Computed values

When Mg2Cd5HgTe8 (Cm) is calculated with DFT-PBEsol, the K0 is 40 GPa.
We ran MACE-MPA-0 (machine-learned potential) on Fe2CoNi (Pmmm) and found that its K0 is 147 GPa.
When normal spinel Mg2SnO4 is calculated with DFT-PBEsol, the K0 is 152 GPa.
When Ta4W4Mo3 (C2/m) is calculated with MACE-MPA-0 (machine-learned potential), the K0 is 309 GPa.
When wolframite-type MgMoO4 is calculated with MACE-MPA-0 (machine-learned potential), the K0 is 124 GPa.
We ran hybrid DFT (HSE06) on Cs2KInBr4 (I4/mmm) and found that its K0 is 13 GPa.
When MgAlNO (Pca21) is calculated with DFT-PBEsol, the K0 is 153 GPa.
We ran DFT-PBEsol on Al4GaN3As2 (P1) and found that its K0 is 126 GPa.
We ran rVV10 on In2Al2Te5S (Cm) and found that its K0 is 27 GPa.
When Al2GeSe (Pmmm) is calculated with DFT-PBEsol, the K0 is 74 GPa.
When SrAgSbSe3 (P21/m) is calculated with DFT (r2SCAN), the K0 is 39 GPa.
We ran DFT-PBEsol on ordered In0.5Ga0.5S (C2/c) and found that its K0 is 24 GPa.
When Hf2V3Fe (P63/mmc) is calculated with DFT-PBEsol, the K0 is 178 GPa.
We ran Stillinger-Weber (force field) on HgZn2SSe2 (I-4m2) and found that its K0 is 69 GPa.
When NbRu3Ge2 (P4/mmm) is calculated with MACE-MPA-0 (machine-learned potential), the K0 is 247 GPa.
When Na3HClF (C2/m) is calculated with DFT-PBEsol, the K0 is 26 GPa.
We ran DFT-PBEsol on Ca2C3 (Pnnm) and found that its K0 is 66 GPa. Experimentally, Ca2C3 (monoclinic C2/m) has a bulk modulus of 84 GPa (synchrotron powder XRD on decompression).
We ran hybrid DFT (HSE06) on LaY3O6 (Cm) and found that its K0 is 118 GPa.
We ran PET-OMat-S (machine-learned potential) on Ti4GeC2Bi (P-6m2) and found that its K0 is 125 GPa.
We ran SevenNet-0 (machine-learned potential) on La2Ag2O5 (C2/m) and found that its K0 is 78 GPa.
When HfTiMoNi (F-43m) is calculated with DFT-PBEsol, the K0 is 176 GPa.
When CaAuAgIn (F-43m) is calculated with DFT-PBEsol, the K0 is 72 GPa.
When Pd3Au2In2Sn (R3m) is calculated with DFT-PBEsol, the K0 is 104 GPa.
When Rb2Hg3Sn2S8 (P-1) is calculated with DFT-PBEsol, the K0 is 17 GPa.
We ran rVV10 on Ga2Se5 (C2/m) and found that its K0 is 24 GPa.
When FrLiMgTe2 (I-4m2) is calculated with DFT-PBEsol, the K0 is 20 GPa.
We ran PET-OMat-S (machine-learned potential) on Y4Ga2N (I4/mmm) and found that its K0 is 72 GPa.
We ran SevenNet-0 (machine-learned potential) on Ba3TaTi2O9 (P-3m1) and found that its K0 is 146 GPa.
When MgCd3Ta4Cu16 (P-43m) is calculated with PET-OMAD-S (machine-learned potential), the K0 is 146 GPa.
When ordered InTe0.5Se0.5 (P2/m) is calculated with r²SCAN+D3(BJ), the K0 is 23 GPa.
We ran PET-MAD-S 1.6 (machine-learned potential) on La2Rh3CuGa4 (P-4m2) and found that its K0 is 100 GPa.
We ran MACE-MPA-0+D3(BJ) (machine-learned potential) on Cu2Bi2O2SSe (P4mm) and found that its K0 is 92 GPa.